Task: estimate the mBJ result for NbO4Tl (space group P2/c).
Answer: theoretical band gap 3.3 eV

Q: What does SCAN give for OsO2 (space group Pa-3)?
A: The volume is 10 Å³/atom.
Experimentally, OsO2 (P42/mnm) has a volume of 10.75 Å³/atom (diffraction).

Task: estimate the r²SCAN result for Au2F8LiNa (space group C2/m) ((001) biaxial strain, ε = +1.2%) (remark: without LO-TO splitting).
Answer: highest zone-center phonon frequency 601 cm-1

Q: What does MACE-MPA-0 (machine-learned potential) give for Cu6NiZn (space group P4/mmm)?
A: The bulk modulus is 130 GPa.

Task: estimate the HSE06 result for BiNbO4 (space group Cmc21).
Answer: theoretical band gap 3.7 eV
When BiNbO4 (Pnna) is measured, the band gap is 3.08 eV (powder, diffuse reflectance).

Task: estimate the PBEsol result for PbSnSrTe3 (space group Imm2).
Answer: shear modulus (Hill average) 21.48 GPa, Young's modulus (Hill average) 55.04 GPa, Poisson's ratio (Hill average) 0.281, longitudinal speed of sound in a polycrystal 3.287 km/s and transverse speed of sound in a polycrystal 1.814 km/s

Task: estimate the optB86b-vdW result for InMg2N (space group R-3m).
Answer: volume 17 Å³/atom

Q: What does PET-OMAD-S (machine-learned potential) give for Ba2PdRh (space group R3m) (+2.25% axial strain along [1-100] at fixed cross-section)?
A: The lowest optical phonon at the zone centre (negative if imaginary) is 45.61 cm⁻¹.

Q: What does r²SCAN give for AlO4W (space group C2/m)?
A: The volume is 10 Å³/atom.
Experiment gives it a volume of 9.78 Å³/atom (diffraction).

Task: estimate the r²SCAN result for Ni2PSiY (space group Fmm2).
Answer: density of states within about 0.4 eV of the Fermi level 0.466 states/eV per atom

Q: What does PBEsol+D3(BJ) give for CaCd3 (space group Pm-3m) (fixed CaIn3 cell)?
A: The density of states within about 0.2 eV of the Fermi level is 0.547 states/eV per atom and the mean Fermi velocity is 8.104 10⁵ m/s.

Task: estimate the SevenNet-0 (machine-learned potential) result for BaFGaGe (space group P4/nmm).
Answer: volume 23 Å³/atom

Q: What does HSE06 give for In3Ga2P4As (space group Imm2)?
A: The theoretical smallest direct gap is 1.341 eV.

Q: What does LDA give for CaGeNiSi2 (space group I4mm)?
A: The formation energy is -0.6 eV/atom.

Task: estimate the SevenNet-0 (machine-learned potential) result for MgCuO2 (space group Cmme) (-3% uniaxial strain along [010]).
Answer: volume 10 Å³/atom

Q: What does LDA give for SSb4SeTe4 (space group P2/m)?
A: The volume is 29 Å³/atom.

Task: estimate the r²SCAN result for Ca2Ga4PdPtSn2 (space group Amm2).
Answer: volume 21 Å³/atom

Q: What does r²SCAN give for KBaBO3 (space group C2/m)?
A: The static dielectric constant is 12.

Task: estimate the r²SCAN result for GeSiO4 (space group I41md) (-1% uniaxial strain along [110]).
Answer: lowest optical phonon at the zone centre (negative if imaginary) 199.5 cm⁻¹, mean lattice thermal conductivity at 300 K 34.30 W/(m K), lattice thermal conductivity across the c axis at 300 K 30.60 W/(m K), lattice thermal conductivity along the c axis at 300 K 41.71 W/(m K) and mean lattice thermal conductivity at 300 K with a single isotope of each element 35.63 W/(m K)

Task: estimate the MACE-MPA-0 (machine-learned potential) result for Al3CoGeSc3Si (space group P-6).
Answer: volume 17 Å³/atom

Task: estimate the PBEsol result for YNi3Ag2 (space group P6/mmm).
Answer: volume 16 Å³/atom

Q: What does LDA give for IrPbRhTi (space group I-4m2)?
A: The theoretical band gap is 0.0 eV.

Q: What does LDA give for cubic BaSi2?
A: The volume is 24 Å³/atom.
When BaSi2 (P-3m1) is measured, the volume is 25.20 Å³/atom (diffraction).

Task: estimate the AFQMC result for CsKTe (space group F-43m).
Answer: cohesive energy 2.487 eV/atom